First-principles data

Crystal & Space group & Case & Method & Remark & Result & experimental value \\
\hline
LaPt$_{3}$B$_{2}$ & P6/mmm & - & r2SCAN & - & theoretical band gap 0.0 eV & - \\
HO–Si(NH)(O)–O–Si–Br dimers at +2% strain & - & - & PBE & - & strain and crowding energy 0.43 eV per dimer & - \\
TiN on 2.4 nm HfO2 and 0.5 nm SiO2, cap plane with 1 Al and 2 Zr, oxygen plane with 3 vacant, contact plane with 4 vacant, second plane with 3 O & - & - & VASP (PBE) & - & threshold voltage -0.343 V; log10 of the gate leakage -2.43 A/cm²; channel charge 18.3 10¹²/cm²; effective work function 3.86 eV & - \\
BiSiI & P3m1 & - & r2SCAN+rVV10 & - & exfoliation energy 16.8 meV/Å² & - \\
ε-Au$_{3}$In (011) & - & - & r2SCAN+rVV10 & perhaps lowered by a distortion & surface energy 1.0 J/m2 & - \\
PbZnF4 & I41/a & - & r2SCAN & - & net magnetic moment 0.0 μB/atom & - \\
Ga-doped Ge (10^19.84 cm⁻³) grown at 700 °C & - & - & VASP (PBEsol with hybrid band edges) & - & log10 of the holes per cm³ 19.84; supersaturation -0.375 eV & - \\
LaPt$_{4}$In (100) & F-43m & - & PBE & - & surface energy 1.1 J/m2 & - \\
α-ZrNCl & Pmmn & - & HSE06 & - & theoretical band gap 2.9 eV & ZrNCl (R-3m): band gap 2.5 eV \\
Sr$_{3}$BN$_{3}$ & P4/mmm & - & r2SCAN & - & formation energy -1.1 eV/atom & - \\
Li$_{12}$Te$_{5}$I$_{2}$ & R-3m & - & r2SCAN+rVV10 & - & theoretical band gap 3.0 eV & - \\
Mg$_{2}$Au (112) & Pnma & - & r2SCAN & - & work function 3.7 eV & - \\
KBiO$_{3}$ & R-3 & - & r2SCAN & - & formation energy -1.3 eV/atom & - \\
HF with trifluoroacetic acid, 270 °C, 15000 Pa & - & - & B3LYP-D3(BJ) & the pressure is the additive's, beside 1,000 Pa of HF & helper's saddle energy on nitride -0.45 eV; helper's saddle energy on oxide 0.26 eV & - \\
NpPt & Cmcm & - & r2SCAN & - & net magnetic moment 0.0 μB/atom & - \\
SrSn (010) & Cmcm & - & PBE & - & work function 2.2 eV & - \\
Gd4RuP3 & Pm-3m & - & r2SCAN & - & density 7.32 g/cm³; energy above competing phases 260 meV/atom; cohesive energy 5.21 eV/atom; states at Fermi level 0.62 per eV per atom & - \\
SrAl$_{4}$ & I4/mmm & hydrogen in an interstitial position & r2SCAN & - & binding energy of one added H atom -0.45 eV; volume that one added H atom takes up 5.2 Å³; change of the cell's net moment with one H atom added 0.00 μB & - \\
sodium-doped SnS with a dopant concentration of 10^18 cm⁻³, annealed at 275 °C after growth at 500 °C, an anion share of 1 and a hydrogen partial pressure of 10^−2.5 bar & - & - & VASP (PBEsol) & hydrogen from H2 or its compound with the anion, whichever gives it the lower chemical potential; in holes, at the solubility limit & log10 of the doping limit per cm³ 20.48 & - \\
Al2O3: the α-Al2O3(0001) surface with 2 Cl and 2 H added, and 1 O removed, structure ad2fba & - & - & our DFT code (PBEsol) & - & energy from the start -0.44 eV & - \\
ThTeF$_{2}$ & P2$_{1}$/m & - & r2SCAN+D4 & - & density 7.93 g/cm³; energy above competing phases 74 meV/atom & - \\
LaNi2Ge2 & I4/mmm & (112) surface, no spin & r2SCAN & - & surface energy 1.3 J/m2 & - \\
C$_{2}$H$_{4}$/MgO(001) (Ca site, ε = −2%) & - & - & CCSD(T) embedded in MP2 and periodic PBE-D3 & - & binding energy 0.340 eV & - \\
Na$_{2}$FeO$_{4}$ & Cmcm & - & r2SCAN+U & - & formation energy -1.3 eV/atom & Na2FeO4 (phase not stated): formation enthalpy -251 kcal/mol \\
InSbO$_{4}$ & P-42$_{1}$m & - & HSE06 & - & theoretical least direct gap 2.26 eV & - \\
Si: the Si(001) surface with 1 B, 1 Cl and 3 H added, and 1 Si removed, structure 98f075 & - & - & our DFT code (PBEsol) & - & energy from the start 0.14 eV & - \\
PbBi$_{2}$O$_{6}$ & P-31m & - & HSE06 & - & theoretical least direct gap 1.81 eV & - \\
Ta$_{2}$Pt & P4/nmm & - & r2SCAN & - & volume 17 Å³/atom & - \\
NaLaTi$_{2}$O$_{6}$ & P2$_{1}$/m & - & r2SCAN & - & density 4.80 g/cm³; energy above competing phases 29 meV/atom; cohesive energy 6.43 eV/atom & - \\
HfO2: polar orthorhombic HfO2 with 1 C and 1 La added, and 1 Hf and 2 O removed, in charge state +1, structure 3731be & - & - & our DFT code (PBEsol) & - & energy from the start 1.11 eV & - \\
Ca$_{3}$Be$_{4}$Zn$_{2}$As$_{6}$ & C2/c & - & r2SCAN+rVV10 & - & net magnetic moment 0.0 μB/atom & - \\
orthorhombic Pb$_{2}$Sb$_{2}$O$_{7}$ & Ima2 & - & r2SCAN & - & volume 14 Å³/atom & volume 13.93 Å³/atom (diffraction) \\